CoAg2CuIn2 (P3m1) was studied in DFT (LDA), where its electronic DOS in a window of about ±0.2 eV centered on the Fermi energy equals 0.721 states/eV per atom, its spin polarization P close to the Fermi level equals -55.44 % and its largest on-site spin moment equals 1.027 Bohr magnetons.
Within DFT (PBEsol), monoclinic La4As2SbBi (P2/m, No. 10) is found to have a heat of formation of -1.33 eV atom⁻¹.
Within LDA (VWN), hexagonal BaAu5 (P6/mmm, No. 191) is found to have an electronic DOS in a window of about ±0.2 eV centered on the Fermi energy of 0.476 states/eV per atom.
Within TASK, Cr4Al3 (I4/mmm) (remark: doubtful) is found to have a magnetic moment of 0.12 μ_B/atom.
monoclinic LiPO2 (P2_1/m, No. 11) was studied in PBE0, where its calculated bandgap equals 5.53 eV.
Within Stillinger-Weber (force field), triclinic Cd2Zn2Hg2S3Se3 (P1, No. 1) (P1 configuration, 75% heteroatomic pairs) is found to have a mean atomic volume of 24.6 A^3/atom.
tetragonal Y2Pd12BiSb (I4/mmm, No. 139) was studied in DFT (PBEsol), where its heat of formation equals -0.58 eV atom⁻¹.
monoclinic Cd2TaN3 (C2/m, No. 12) (uniaxial strain ∥ [100]: +1.6%) was studied in DFT (r2SCAN), where its mean atomic volume equals 12.7 A^3/atom.
Within rVV10, trigonal Pd2PTe3 (P-3m1, No. 164) (remark: doubtful: it includes the strain energy of another functional's geometry) is found to have a heat of formation of -0.10 eV atom⁻¹.
trigonal HfNbS3Te (P3m1, No. 156) was studied in DFT (LDA) (remark: doubtful: it includes the strain energy of another functional's geometry), where its heat of formation equals -1.16 eV atom⁻¹.
Within AM05, orthorhombic SrPdNiSi5 (Imm2, No. 44) is found to have an electronic DOS in a window of about ±0.2 eV centered on the Fermi energy of 0.289 states/eV per atom.
Within DFT (PBEsol), trigonal MnTiSb2 (P-3m1, No. 164) (uud state) is found to have a mean nearest-neighbour (NN) spacing of 2.689 Å.
Within hybrid DFT (HSE06), FeNiF6 (R-3) (at 4 GPa) (remark: doubtful: the run may have ended in a false, metastable or unconverged electronic or spin state) is found to have a calculated bandgap of 0.00 eV.
Within DFT (PBEsol), trigonal Ti2Si2MoC5 (P3m1, No. 156) (P3m1 configuration, 12% heteroatomic pairs) is found to have an electronic DOS in a window of about ±0.4 eV centered on the Fermi energy of 0.323 states/eV per atom and an energy difference ΔE with respect to the P3m1 arrangement having 25% dissimilar-atom pairs of 11.97 meV atom⁻¹.
InBi3STe5 (Cm) was studied in BEEF-vdW, where its calculated minimum direct energy gap equals 1.056 eV.
Within vdW-DF2, 1T-platinum(IV) selenide (P-3m1, No. 164) is found to have a mean atomic volume of 25.0 A^3/atom. In experiments on PtSe2 (P-3m1), the volume is 20.18 Å³/atom (diffraction).